DFT results

Within r2SCAN+D4, Al4SbPS3 in P-6m2 is found to have a volume of 20.5 Å³ per atom.
Within GFN1-xTB (tight binding), Bi3SbSeTe5 in Pm (-2.4% uniaxial strain along [100]) is found to have a volume of 29.2 Å³ per atom.
Within CHGNet 0.3.0 (machine-learned potential), LaCo5 in Cccm (-1.2% uniaxial deformation along [010]) is found to have a volume of 14.5 Å³ per atom. When unstrained LaCo5 (P6/mmm) is measured, the volume is 14.96 Å³/atom (diffraction).
wurtzite CdO was studied in DFT-PBE, where its volume equals 17.1 Å³ per atom. When CdO (Fm-3m) is measured, the volume is 12.94 Å³/atom (diffraction).
Within DFT (r2SCAN), InAl2NAs2 in Imm2 is found to have a volume of 19.6 Å³ per atom.
Within GFN1-xTB (tight binding), rock-salt PbTe (+0.5% uniaxial deformation along [001]) is found to have a volume of 30.3 Å³ per atom. As measured, unstrained PbTe (Fm-3m) has a volume of 33.73 Å³/atom (diffraction).
AsScSeTe2 in R3m was studied in DFT (LDA), where its volume equals 25.2 Å³ per atom.
Within DFT-PBE, TiO2 in P3221 is found to have a volume of 20.2 Å³ per atom. In experiments on TiO2 (P42/mnm), the volume is 10.38 Å³/atom (diffraction).
HfZr2CN2 in P3m1 (at 2 GPa) was studied in DFT-PBE, where its volume equals 12.2 Å³ per atom.
Al8C3Sn3 in C2/m (at 7.5 GPa) was studied in DFT-PBEsol, where its volume equals 16.0 Å³ per atom.
Within PBE+SOC, ordered Cd0.5Hg0.5Se0.5Te0.5 in P3m1 ((0001) biaxial strain, ε = -3%) is found to have a volume of 32.0 Å³ per atom.
Within DFT-PBE, GaAlO3 in Cm (20 GPa) is found to have a volume of 8.9 Å³ per atom.